α-Fe2O3 (space group R-3c) | r2SCAN+U | ρ$_{calc}$ 5.23 g/cm³; vs observed: density 5.12 g/cm³ (hematite)
delafossite LuAgO$_2$ (space group R$\bar{3}$m) | r2SCANh | calculated band gap 3.30 eV
Al1 Ba2 Cu1 S4 (space group Fddd) | PBE | total magnetic moment per atom 0.00 μ_B/atom
Ba4 Fe4 O11 (space group Cm) | r²SCAN | calculated E$_g$^dir 1.18 eV
epsilon-Ag2V4O11 (space group C2/m) | r²SCAN | ρ$_{calc}$ 4.86 g/cm³ | E$_{compound}$ − E$_{competing}$ phases 4 meV atom⁻¹ | atomization energy per atom 5.39 eV/atom
K1 Te1 (space group P$\bar{6}$2m) | r2SCAN+rVV10 | ρ$_{calc}$ 3.31 g/cm³ | E$_{compound}$ − E$_{competing}$ phases 22 meV atom⁻¹ | atomization energy per atom 2.71 eV/atom
Ge1 N4 Sn1 Zn2 (space group I$\bar{4}$2m) | HSE06 | calculated band gap 1.76 eV
Cl8 N1 O1 Sb1 (space group C2) | r2SCAN+D4 | ρ$_{calc}$ 2.48 g/cm³ | E$_{compound}$ − E$_{competing}$ phases 96 meV atom⁻¹
Cl2 Cr3 S2 (space group P$\bar{1}$) | r2SCAN+rVV10 | ΔH$_f$ -1.11 eV/atom
TiPtGa (space group P63/mmc) | PBE | ρ$_{calc}$ 11.15 g/cm³ | E$_{compound}$ − E$_{competing}$ phases -102 meV atom⁻¹ | atomization energy per atom 5.30 eV/atom | electronic DOS g(E$_F$) 0.60 per eV per atom
SmRu3B2 (space group P6/mmm) | r²SCAN | V/N 13.3 A^3/atom; vs observed: volume 13.26 Å³/atom (diffraction)
Hf3 La2 O12 Sr3 (space group P1) | r2SCAN+rVV10 | total magnetic moment per atom 0.00 μ_B/atom
Nb3 O6 Y1 (space group Immm) | r²SCAN | highest magnetic moment on any atom 0.36 Bohr magnetons | saturation magnetic polarisation J$_s$ 0.00 T | magnetic energy difference ΔE = E$_{other}$ − E$_{FM}$ (lowest-energy other order) -2 meV per magnetic atom
Co1 Mn2 Ni1 (space group P4/mmm) | PBE | highest magnetic moment on any atom 3.22 Bohr magnetons | saturation magnetic polarisation J$_s$ 2.13 T | unsigned degree of spin polarisation at E$_F$ 52 % | magnetic energy difference ΔE = E$_{other}$ − E$_{FM}$ (lowest-energy other order) 81 meV per magnetic atom
Al1 Fe2 Sc4 Si3 (space group P2$_1$/m) | r²SCAN | ρ$_{calc}$ 3.93 g/cm³ | E$_{compound}$ − E$_{competing}$ phases 51 meV atom⁻¹ | atomization energy per atom 4.91 eV/atom | electronic DOS g(E$_F$) 0.51 per eV per atom
Fe2 Ni1 Si6 (space group Cmmm) | r²SCAN | V/N 12.6 A^3/atom